{"compound": "AuPb₄Pd", "space_group": "I422", "method": "r²SCAN", "volume [Å³/atom]": 25}
{"compound": "GaI₆InLi₂", "space_group": "Fm-3m", "method": "PET-OMat-S (machine-learned potential)", "volume [Å³/atom]": 42}
{"compound": "Ga4As3Sb", "space_group": "Amm2", "method": "PET-OMat-S (machine-learned potential)", "volume [Å³/atom]": 25}
{"compound": "Si₂W", "space_group": "P6/mmm", "observed": "Si2W (I4/mmm): volume 13.48 Å³/atom (diffraction)", "method": "PET-OMAD-S (machine-learned potential)", "volume [Å³/atom]": 14}
{"compound": "α-WB", "space_group": "I41/amd", "system": "-2% uniaxial strain along [110]", "observed": "unstrained WB (I41/amd): volume 10.27 Å³/atom (diffraction)", "method": "r²SCAN", "volume [Å³/atom]": 10}
{"compound": "CsCl-type MnHg", "space_group": "Pm-3m", "observed": "volume 18.38 Å³/atom (diffraction)", "method": "MS2", "remark": "not the ground state", "volume [Å³/atom]": 18}
{"compound": "pre-perovskite O₃PbTi", "system": "(001) biaxial strain, ε = +3.6%", "observed": "unstrained O3PbTi (I4/m): volume 14.65 Å³/atom (293 K, diffraction)", "method": "SevenNet-l3i5 (machine-learned potential)", "volume [Å³/atom]": 16}
{"compound": "MoNi₆Ru", "space_group": "P-6m2", "system": "at a pressure of 2.5 GPa", "method": "PET-OMat-S (machine-learned potential)", "volume [Å³/atom]": 12}
{"compound": "Bi2GaInO6", "space_group": "P-6m2", "method": "GGA-PBEsol", "volume [Å³/atom]": 14}
{"compound": "FeCoPtNi5", "space_group": "P4/mmm", "system": "+2.4% uniaxial strain along [110]", "method": "GGA-PBE", "volume [Å³/atom]": 12}
{"compound": "GeSeSnTe", "space_group": "Pmc2₁", "system": "(100) biaxial strain, ε = +2%", "method": "r2SCAN+rVV10", "volume [Å³/atom]": 29}
{"compound": "wurtzite GaN", "observed": "volume 11.52 Å³/atom (diffraction)", "method": "GFN1-xTB (tight binding)", "volume [Å³/atom]": 13}